r²SCAN gives Mg2V3O8 (magnesium vanadium oxide) (C2/m) ((001) plane strained biaxially by -3%) a cell volume per atom of 10.0 Å3/atom.
MACE-MPA-0 (machine-learned potential) predicts that BiY2FeO6 (R3) (remark: not the ground state; without LO-TO splitting) has a highest phonon wavenumber at q = 0 (without LO–TO splitting) of 568 cm⁻¹.
DFT-LDA gives NbVBr6 (P-31m) a cell volume per atom of 25.6 Å3/atom.
PET-OMAD-S (machine-learned potential) gives Cu4P3Se4 (P-1) (remark: without LO-TO splitting) a highest phonon wavenumber at q = 0 (without LO–TO splitting) of 492 cm⁻¹.
HSE gives NaFeAlH6 (P312) (-0.75% biaxial strain in the (0001) plane) (remark: doubtful) a hole effective mass (harmonic mean over directions) of 7.044 m_0.
PET-OMAD-S (machine-learned potential) predicts that Al2InP2Sb (Imm2) (remark: without LO-TO splitting) has a highest phonon wavenumber at q = 0 (without LO–TO splitting) of 406 cm⁻¹.
HSEsol gives ordered Rb0.5K0.5C (P-1) (remark: doubtful: it includes the strain energy of another functional's geometry) a total-energy difference E − E(ordered Pmmn) of 20.50 meV atom⁻¹.
r²SCAN gives W4TaNbCN5 (Pm) a cell volume per atom of 10.4 Å3/atom.
HISS predicts that Xe (Im-3m) (under 1.5 GPa) has a lowest photon energy hν with α ≥ 10 μm⁻¹ of 8.666 eV, a R(589 nm) of 5.721 %, a refractive index at 589 nm of 1.629, an extinction coefficient κ (λ = 589 nm) of 0.000, a refractive index at 193 nm of 1.836 and an extinction coefficient κ (λ = 193 nm) of 0.000. Measurements on Xe (solid, Fm-3m) at ambient pressure find a refractive index of 1.485 (at 589 nm, 80 K).
GGA-PBEsol gives CaMgCo2Si2 (calcium magnesium cobalt silicide) (P-3m1) (under 9 GPa) a net magnetic moment μ of 0.03 Bohr magnetons per atom.
LAK gives ordered SrYO2I0.5Br0.5 (P4mm) a theoretical minimum direct band gap of 3.154 eV.
DFT-LDA gives RbSbV2O6 (I-42m) a net magnetic moment μ of 0.05 Bohr magnetons per atom.
mBEEF predicts that AsS (P63mc) (remark: doubtful: it includes the strain energy of another functional's geometry) has an E − E(C2/c) of 654.4 meV atom⁻¹.
GGA-PBEsol predicts that ordered Sr0.2Ba0.8O (C2/m) has a ΔE_f of -2.67 eV/atom.
r²SCAN gives EuNiGe3 (europium nickel germanide) (I4mm) a theoretical bandgap energy of 0.00 eV. In experiments on it, the band gap is 0 eV (metallic, no gap).
GGA-PBEsol predicts that the Ti-Nb-Co compound Ti5NbCo6 (Immm) has a cell volume per atom of 12.7 Å3/atom.